Computed values

Within AM05, monoclinic Ni2FeMn (C2/m) (-1% uniaxial strain along [100]) (remark: not the ground state) is found to have a DOS near EF (about ±0.2 eV) of 1.587 states/eV per atom, a mean magnitude of the group velocity on the Fermi surface of 2.102 10⁵ m/s, a spin polarization around the Fermi energy of 8.62 % and a maximum site-projected spin moment of 2.143 μB.
Within DFT-PBE, ferroelectric LiTaO3 (R3c) (+1.2% biaxial strain in the (0001) plane) is found to have an energy relative to the unstrained structure of 1.864 meV/atom and an average in-plane stress (tensile positive) of 2.589 GPa.
Ti3MoCN3 (Amm2) (-1% biaxial strain in the (001) plane) was studied in GFN1-xTB (tight binding), where its energy relative to the unstrained structure equals 1.578 meV/atom and its average in-plane stress (tensile positive) equals -3.414 GPa.
orthorhombic VGaS4 (Cmcm) (-1.6% biaxial strain in the (001) plane) was studied in PET-OMAD-S (machine-learned potential), where its volume per atom equals 19.9 Å3/atom.
orthorhombic ordered HgS0.5Se0.5 (Amm2) (on the lattice of Pb2SSe) was studied in rev-vdW-DF2, where its average nearest-neighbor distance equals 2.616 Å and its mean distance between the mercury site and the 5 closest atoms equals 2.959 Å.
trigonal ReSnS4 (P3m1) was studied in SevenNet-0 (machine-learned potential) (remark: doubtful: it includes the strain energy of another functional's geometry), where its enthalpy of formation equals -0.29 eV atom⁻¹.
Within DFT-PBE, fcc Co is found to have a DOS near EF (about ±0.2 eV) of 1.125 states/eV per atom, a mean magnitude of the group velocity on the Fermi surface of 3.800 10⁵ m/s, a spin polarization around the Fermi energy of -73.51 % and a maximum site-projected spin moment of 1.670 μB. When Co (cubic close-packed (fcc), nanocrystalline, Fm-3m) is measured, the ordered moment is 1.8 μB (film, 21.6 nm, for Co, 300 K, SQUID magnetometry).
hexagonal AlLuSc2O6 (P-6m2) (at 16 GPa) was studied in DFT (LDA), where its volume per atom equals 10.8 Å3/atom.